iron nickel nitride FeNiN (P4/mmm, #123), +0.5% (001) biaxial strain by GGA-PBE -> volume 10 Å³/atom
RuCo₇ intermetallic (Amm2, #38), +1% uniaxial deformation along [010] by SevenNet-l3i5 (machine-learned potential) -> volume 11 Å³/atom
GaBNP (P3m1, #156) by r²SCAN -> volume 12 Å³/atom
Fe₃Ni₂ intermetallic (P4/mmm, #123), -2% (001) biaxial strain by PET-OMat-S (machine-learned potential) -> volume 11 Å³/atom
BiPbSbTe₄ (I4̄m2, #119), pressure: 4 GPa by PET-OMat-S (machine-learned potential) -> volume 33 Å³/atom
delafossite GaCuO₂ (R3̄m, #166) by PET-MAD-S 1.6 (machine-learned potential) -> volume 11 Å³/atom; vs measured: volume = 11.32 Å³/atom (diffraction)
lithium gold antimonide LiAuSb (P4/nmm, #129) by BLYP -> volume 25 Å³/atom
GeSiO4 (Cmmm), +1.6% biaxial strain in the (001) plane by PET-OMAD-S (machine-learned potential) -> volume 9 Å³/atom
maldonite (BiAu₂) by revPBE -> volume 23 Å³/atom; vs measured: volume = 20.87 Å³/atom (diffraction)
cubic ZrBaO₃, pressure: 6 GPa by GGA-PBEsol -> volume 14 Å³/atom; vs measured: ZrBaO3 (Pm-3m) at ambient pressure: volume = 14.73 Å³/atom (diffraction)
HfTiSe4 (Cmmm), +4.5% uniaxial strain along [100] by DFT-LDA -> volume 24 Å³/atom
WSnS₂Se₂ (P3m1, #156) by rev-vdW-DF2 -> volume 22 Å³/atom
ordered AlP₀.₅As₀.₅ (R3m, #160), pressure: 2 GPa by PET-OMAD-S (machine-learned potential) -> volume 21 Å³/atom
ordered Sn₀.₇₅Si₀.₂₅O₂ (P2/m, #10), pressure: 10 GPa by GGA-PBEsol -> volume 11 Å³/atom
cubic TiBaO₃ (Pm3̄m, #221) by PBE+U -> volume 13 Å³/atom; vs measured: volume = 12.86 Å³/atom (diffraction)
SnCdSiGeO₇ (P1, #1), +1.2% uniaxial deformation along [010] by GGA-PBEsol -> volume 13 Å³/atom
scandium thallium selenide ScTlSe₂ (R3̄m, #166), -2.4% uniaxial deformation along [0001] by GGA-PBE -> volume 26 Å³/atom
K2LiOs2O6 (R-3), -2.4% uniaxial strain along [0001] by SevenNet-l3i5 (machine-learned potential) -> volume 14 Å³/atom
cobalt platinum copper boride Co₃Pt₃Cu₆B₅ (P6̄2m, #189) by GGA-PBE -> volume 11 Å³/atom
zirconium tin sulfide ZrSnS₄ (P3m1, #156) by PBE+D3(BJ) -> volume 22 Å³/atom
ordered AlP₀.₄As₀.₄Sb₀.₂ (Imm2, #44) by GFN1-xTB (tight binding) -> volume 22 Å³/atom
niobium nickel silicide NbNiSi (F4̄3m, #216), -2.25% (111) biaxial strain by GGA-PBE -> volume 15 Å³/atom
LiMn2F5 (Cmcm) by PBE+U -> volume 14 Å³/atom
C54 TiSi₂ (Fddd, #70) by PET-MAD-S 1.6 (machine-learned potential) -> volume 14 Å³/atom; vs measured: volume = 14.14 Å³/atom (diffraction)